Simulation summary

According to mBEEF, the mercury lead selenide HgPbSe2 (P-4m2, tetragonal) has a volume of 34.7 Å³ per atom. Experimentally, VF5 (Pnma) at ambient pressure has a volume of 14.16 Å³/atom (diffraction). At the rVV10 level, the vanadium fluoride VF5 (Cc, monoclinic) (at 1.5 GPa) (remark: doubtful: two programs disagree under rVV10) shows a volume of 13.0 Å³ per atom. At the DFT (PBEsol) level, the sodium lithium strontium phosphide Na2Li2SrP2 (R-3m, rhombohedral) shows a volume of 20.4 Å³ per atom. According to PET-OMat-S (machine-learned potential), HgMg3S2Te2 (R3m, rhombohedral) has a volume of 29.0 Å³ per atom.